Comparing methods with experiment: bulk modulus

CeSn3 (Pm-3m). Calculations give 62.1 GPa with vdW-DF3-opt2, 67.81 GPa with DFT (r2SCAN), 68.9 GPa with DFT (PBEsol), 55 GPa with rVV10, 76.2 GPa with DFT (LDA), 59.4 GPa with DFT (PBE), 40.4 GPa with vdW-DF2 and 52.8 GPa with BEEF-vdW. Experiment gives 55 GPa.

YbMg2Bi2 (P-3m1). Calculations give 40 GPa with DFT (r2SCAN) and 42 GPa with r²SCAN+rVV10. Experiment gives 38 GPa (resonant ultrasound spectroscopy).

monoclinic CaSi2O5. Calculations give 181 GPa with DFT (r2SCAN), 161 GPa with DFT (PBE), 178 GPa with r²SCAN+D3, Reuss's bound, as under hydrostatic pressure, 162 GPa with revPBE+D3, Reuss's bound, as under hydrostatic pressure, 179 GPa with hybrid DFT (HSE06), 180 GPa with PBE0, 166 GPa with AM05 and 169 GPa with optB88-vdW. Measurements give 178.2 GPa (single crystal, single-crystal X-ray diffraction to 5.9 GPa).

Y-124 (Ba2YCu4O8). Calculations give 122 GPa with r²SCAN+D4, 115 GPa with r²SCAN+D4, Reuss's bound, as under hydrostatic pressure, 102 GPa with DFT (PBE), 138 GPa with DFT (LDA), 110 GPa with revPBE+D3, 118 GPa with DFT (r2SCAN), 103 GPa with r²SCAN, Reuss's bound at 300 K and 118 GPa with vdW-DF3-opt2. Measurements give 118 GPa (powder, neutron diffraction), 120 GPa (adiabatic) and 112 GPa (powder, fitted with B' = 8, high-pressure X-ray diffraction).

CaTiF6 (Fm-3m). Calculations give 63.16 GPa with DFT (PBEsol), 56 GPa with DFT (PBE), 63.9 GPa with DFT (r2SCAN) and 61 GPa with AFQMC on the volume (with the RPA's size correction). Experiment gives 29 GPa (powder, 295 K, high-pressure X-ray diffraction).

zinc-blende HgSe (F-43m). Calculations give 42.55 GPa with DFT (PBE), 53 GPa with r²SCAN+rVV10, 57.58 GPa with DFT (LDA), 36.6 GPa with BEEF-vdW, 51.2 GPa with PBE0, 47.77 GPa with PBE+D4, 50 GPa with DFT (r2SCAN) and 50.68 GPa with SG4. Experiment gives 50 GPa, 48.3 GPa and 51.7 GPa (zincblende).

hexagonal LaCl3. Calculations give 36.32 GPa with DFT (PBEsol), 31.66 GPa with DFT (PBE), 38.1 GPa with r²SCAN+rVV10, 25.18 GPa with PET-OMAD-S (machine-learned potential), 35 GPa with DFT (r2SCAN) and 28.67 GPa with RPBE. Experiment gives 30.1 GPa.

δ-NbN. Calculations give 335.9 GPa with DFT (PBEsol), 325.1 GPa with DFT (r2SCAN), 251.1 GPa with PET-MAD-S 1.6 (machine-learned potential), 314 GPa with B3LYP, 348 GPa with PBE0, 334 GPa with r²SCAN+D3, 327 GPa with SCAN and 346 GPa with hybrid DFT (HSE06). Experiment gives 319 GPa (on a polycrystal) and 292 GPa (single crystal, from measured single-crystal elastic constants).

KF (Fm-3m). Calculations give 34.2 GPa with DFT (PBEsol), 31.33 GPa with PET-OMAD-S (machine-learned potential), 31.8 GPa with PBE0, 31.8 GPa with hybrid DFT (HSE06), 44.27 GPa with DFT (LDA), 36.8 GPa with rVV10, 29.54 GPa with DFT (PBE) and 25.2 GPa with PET-OMat, Reuss's bound at 300 K, on a structure that the potential relaxed and DFT didn't. In the lab it is 30.5 GPa (rocksalt, 293 K).

NaAl11O17 (P63/mmc). Calculations give 156 GPa with AM05, 150 GPa with rVV10, 171 GPa with HSE06+D3, 166 GPa with LAK, 166 GPa with hybrid DFT (HSE06), 166 GPa with PBE0, 151 GPa with BEEF-vdW and 153 GPa with revPBE+D3. Measurements give 150 GPa (β-Al2O3).

GdAl2 (Fd-3m). Calculations give 78.3 GPa with r²SCAN, Reuss's bound at 300 K, 71.5 GPa with RPBE, 82.8 GPa with r²SCAN0, 84.4 GPa with revPBE+D3, 85.1 GPa with DFT (LDA), 82 GPa with DFT (r2SCAN), 80.9 GPa with hybrid DFT (HSE06) and 75.7 GPa with DFT (PBE). Experiment gives 78 GPa.

EuNi2P2 (I4/mmm). Calculations give 114 GPa with DFT (PBE) and 115 GPa with DFT (r2SCAN). Experiment gives 147.9 GPa (high-pressure powder XRD) and 103 GPa (single crystal, single-crystal XRD in diamond anvil cell).

gamma-brass Cu5Zn8. Calculations give 132 GPa with r²SCAN+rVV10, 126 GPa with DFT (r2SCAN) and 128 GPa with DFT (PBEsol). Experiment gives 121 GPa (synchrotron powder XRD in a diamond anvil cell to 50 GPa).

CdTiO3 (Pnma). Calculations give 214.6 GPa with hybrid DFT (HSE06), 206 GPa with DFT (PBEsol), 195.8 GPa with MACE-MPA-0+D3(BJ) (machine-learned potential), 210 GPa with r²SCAN+U and 211 GPa with DFT (r2SCAN). In the lab it is 212 GPa (perovskite, isotropic aggregate).

anticotunnite Li2S. Calculations give 40 GPa with DFT (PBE), 39.77 GPa with PET-OMat-S (machine-learned potential), 41.6 GPa with DFT (r2SCAN), 50 GPa with PBEsol+D3(BJ), 43.58 GPa with DFT (PBEsol) and 48.36 GPa with PBEsol+D3. Experiment gives 137 GPa (anti-PbCl2 type).

SrAl2Si2O8 (C2/c). Calculations give 92 GPa with r²SCAN+rVV10 and 91 GPa with DFT (r2SCAN). Measurements give 84 GPa (monoclinic feldspar, single crystal, single-crystal XRD in diamond-anvil cell).